Calculated properties

When Ti4Co7Ge3Si3 (R3m) (-2% biaxial strain in the (0001) plane) is calculated with r2SCAN (remark: doubtful), the energy relative to the unstrained cell is 14.19 meV/atom.
We ran r2SCAN on HfP2S6 (Fdd2) (+1% biaxial strain in the (001) plane, other dimensions held) (remark: doubtful) and found that its electron effective mass is 1.74 m_e.
When ordered ZnGe0.5Si0.5N2 (P21) (-0.5% biaxial strain in the (001) plane) is calculated with LDA, the lattice constant a is 5.280 Å, the lattice constant b is 5.040 Å, the lattice constant c is 6.294 Å, the density is 5.701 g/cm³, the mean distance to the nearest neighbour is 1.827 Å and the shortest distance from N to its first shell of neighbours is 1.740 Å.
When HfTa2NbO8 (Imm2) (-0.8% biaxial strain in the (100) plane) is calculated with PBE, the density of states within about 0.4 eV of the Fermi level is 0.367 states/eV per atom, the energy relative to the unstrained cell is 2.635 meV/atom and the mean in-plane stress, positive in tension is -4.247 GPa.
We ran r2SCAN on a two-dimensional (2D) nanosheet of hafnium trisulphide (HfS3) and found that its electron affinity is 4.75 eV.
We ran PBEsol on Ca3TiCAs2 (P-6m2) and found that its formation energy is -0.42 eV/atom.
When ScMn2OsB4 (Cmcm) is calculated with PBE, the volume is 9.8 Å³/atom.
When Au3Si (Fm-3m) is calculated with r2SCAN, the density of states within about 0.2 eV of the Fermi level is 0.175 states/eV per atom and the mean Fermi velocity is 12.10 10⁵ m/s.
When WSiC2 (P63mc) is calculated with r2SCAN, the formation energy is 0.24 eV/atom.
We ran PBEsol on Ti2NF2Cl (Pmmm) (-3% uniaxial strain along [010], other dimensions held) and found that its mean distance to the nearest neighbour is 2.033 Å, its shortest distance from F to its first shell of neighbours is 1.911 Å and its longest distance from F to its first shell of neighbours is 1.911 Å.
We ran PBEsol on LiNbF3 (P63/mmc) and found that its bulk modulus is 52 GPa.
When ordered In0.5Ga0.5P (Cm) is calculated with PBE, the volume is 23.6 Å³/atom.
We ran PBEsol on Ta2NbN3 (P-62m) (+3% uniaxial strain along [0001]) and found that its volume is 11.4 Å³/atom.
We ran PBE on HfV2O6 (C222) (-1% biaxial strain in the (100) plane) and found that its magnetic moment is 0.22 μB/atom.
When β-antimony dioxide is calculated with PBEsol, the bulk modulus is 92 GPa. As measured, it has a bulk modulus of 105 GPa (powder, 296 K, synchrotron XRD in a diamond anvil cell).
We ran PET-OMat-S (machine-learned potential) on AgCu2Al3 (Fmm2) (+0.8% biaxial strain in the (001) plane) and found that its volume is 15.3 Å³/atom.
We ran PBEsol on ordered Hf0.5Zr1.5MoN3 (P-3m1) (-0.5% biaxial strain in the (11-20) plane) and found that its strain normal to the (11-20) plane is 0.398 %.
When MnVO4 (Cmmm) is calculated with PBE, the formation energy is -2.05 eV/atom.
When BaBi2 (P6/mmm) is calculated with PET-MAD-S 1.6 (machine-learned potential) (remark: without LO-TO splitting), the highest zone-center phonon is 83 cm-1.
When ordered Si0.5Ge0.25Sn0.25 (P3m1) (+2.4% biaxial strain in the (11-20) plane, other dimensions held) is calculated with SevenNet-l3i5 (machine-learned potential), the energy relative to the unstrained cell is 12.26 meV/atom and the mean in-plane stress, positive in tension is 3.138 GPa.
We ran PBE on antifluorite dicalcium germanide (remark: doubtful) and found that its mean electronic relative permittivity is 12.41.
When SrAg2ZrSe4 (Cmm2) (on the lattice of SrAg2ZrTe4) is calculated with HSE06, the theoretical smallest direct gap is 2.863 eV.
We ran LDA on ordered Mg0.25Zn0.75O (Pm-3m) and found that its volume is 9.3 Å³/atom.
We ran r2SCAN on C15 ZrZn2 (Fd-3m) and found that its bulk modulus is 114 GPa.
When Fe7Co (C2/m) is calculated with MACE-MPA-0 (machine-learned potential), the formation energy is -0.01 eV/atom.
We ran LDA on ordered TiGaSn0.5Ge0.5 (P4mm) (-1% uniaxial strain along [110]) and found that its density of states within about 0.2 eV of the Fermi level is 0.634 states/eV per atom.
When RuCoNiSi6 (I4mm) is calculated with SevenNet-0 (machine-learned potential), the lowest optical phonon at the zone centre (negative if imaginary) is 58.27 cm⁻¹.
When NdNi4Tl2In2 (P63/mmc) is calculated with PBE, the lattice constant a is 4.518 Å and the lattice constant c is 19.34 Å.
We ran PET-OMAD-S (machine-learned potential) on ordered Cd0.5Zn0.5S0.5Se0.5 (P3m1) (at 2 GPa) and found that its volume is 22.8 Å³/atom.
We ran PBEsol on PtCu5 (C2/m) (+1% uniaxial strain along [001]) and found that its volume is 12.1 Å³/atom.
We ran PET-MAD-S 1.6 (machine-learned potential) on Cd7Si (P4/mmm) (+1% uniaxial strain along [001]) and found that its energy relative to the unstrained cell is 0.335 meV/atom and its uniaxial stress, positive in tension is 0.509 GPa.
When K3RbSeTe4 (R3m) is calculated with PBE0, the theoretical band gap is 1.86 eV.